Within WC, VSeO5 [Pnma] is found to have a maximum spin magnetic moment on a single atom of 0.994 Bohr magnetons. Li4Co3OF8 [Cm, No. 8] (biaxial ε∥ = +1%, (100) plane) was studied in r2SCAN meta-GGA, where its maximum spin magnetic moment on a single atom equals 2.624 Bohr magnetons, its energy difference ΔE with respect to the unstrained lattice equals 1.075 meV/atom and its mean biaxial stress (tension positive) equals 1.832 GPa. In experiments on CdCr2S4 (Fd-3m), the ordered moment is 3 μB (normal cubic spinel, single crystal, for Cr, 2 K, SQUID magnetometry). Within DFT-LDA, spinel CdCr2S4 [Fd-3m] is found to have a maximum spin magnetic moment on a single atom of 2.824 Bohr magnetons. Within PBE+U, CaFe2SiO6 [Cc, No. 9] is found to have a maximum spin magnetic moment on a single atom of 4.280 Bohr magnetons. Within r2SCAN meta-GGA, K8VO6 [Cmc21] is found to have a maximum spin magnetic moment on a single atom of 0.930 Bohr magnetons. As measured, unstrained K2MnF4 (K2NiF4 type, I4/mmm) has an ordered moment of 4.54 μB (single crystal, for Mn, 4.2 K, neutron scattering). Within PBEsol+U, layered perovskite dipotassium manganese tetrafluoride (+1.5% [110] uniaxial strain) is found to have a maximum spin magnetic moment on a single atom of 4.627 Bohr magnetons. Within PBEsol+U, CoNiF4 [Cmmm] is found to have a maximum spin magnetic moment on a single atom of 2.741 Bohr magnetons. SbFeO3 [R3c, No. 161] (biaxial ε∥ = +1%, (0001) plane) was studied in LDA+U, where its maximum spin magnetic moment on a single atom equals 4.221 Bohr magnetons. KMgNiO6I [P312, No. 149] (biaxial ε∥ = +1.2%, (0001) plane) was studied in HSEsol, where its maximum spin magnetic moment on a single atom equals 1.698 Bohr magnetons. K2NaFeF6 (potassium sodium iron fluoride) [Fm-3m, No. 225] (with the lattice vectors of Rb2NaFeF6) was studied in DFT (PBEsol), where its maximum spin magnetic moment on a single atom equals 4.127 Bohr magnetons. Within DFT (PBE), cubic SrVO3 [Pm-3m, No. 221] (FM spin arrangement) (remark: doubtful) is found to have a maximum spin magnetic moment on a single atom of 0.328 Bohr magnetons. NaMnZrO4 (sodium manganese zirconium oxide) [Imma, No. 74] was studied in r2SCAN meta-GGA, where its maximum spin magnetic moment on a single atom equals 3.750 Bohr magnetons. CoNi2TeO6 [R3, No. 146] (+3% biaxial strain in (0001), no Poisson relaxation) was studied in DFT (PBE), where its maximum spin magnetic moment on a single atom equals 2.524 Bohr magnetons, its energy difference ΔE with respect to the unstrained lattice equals 21.26 meV/atom and its mean biaxial stress (tension positive) equals 10.27 GPa. Na2CuF4 (sodium copper fluoride) [P2_1/c, No. 14] (biaxial ε∥ = +1.5%, (100) plane) was studied in PBE+D3, where its maximum spin magnetic moment on a single atom equals 0.760 Bohr magnetons. Ba2CrV2O9 (barium chromium vanadium oxide) [P2_1, No. 4] was studied in r2SCAN meta-GGA, where its maximum spin magnetic moment on a single atom equals 1.130 Bohr magnetons. TiVO4 [Cmmm] (+0.8% biaxial strain in the (100) plane) was studied in PBE+U, where its maximum spin magnetic moment on a single atom equals 0.984 Bohr magnetons. Within SCAN, LaSb2FeO6 [R3] is found to have a maximum spin magnetic moment on a single atom of 4.075 Bohr magnetons. Within DFT (PBE), intermetallic Mn2Cu3Ni3 [P-4m2, No. 115] is found to have a maximum spin magnetic moment on a single atom of 3.590 Bohr magnetons. Y4MnO7 (yttrium manganese oxide) [C2/m, No. 12] was studied in PBE+U, where its maximum spin magnetic moment on a single atom equals 4.470 Bohr magnetons. PbBiFeTiO6 [Imm2, No. 44] was studied in DFT-LDA, where its maximum spin magnetic moment on a single atom equals 4.014 Bohr magnetons. An ultrathin sheet of vanadium(IV) telluride was studied in RPBE, where its maximum spin magnetic moment on a single atom equals 1.060 Bohr magnetons. Within DFT (PBE), intermetallic Sc2NiGa8 [P4/mmm, No. 123] is found to have a maximum spin magnetic moment on a single atom of 0.000 Bohr magnetons. ZrV6Pb2O18 (zirconium vanadium lead oxide) [P1, No. 1] was studied in PBE+U, where its maximum spin magnetic moment on a single atom equals 1.030 Bohr magnetons. Within r2SCAN meta-GGA, Li2CoV3O10 (lithium cobalt vanadium oxide) [Pm, No. 6] is found to have a maximum spin magnetic moment on a single atom of 2.860 Bohr magnetons.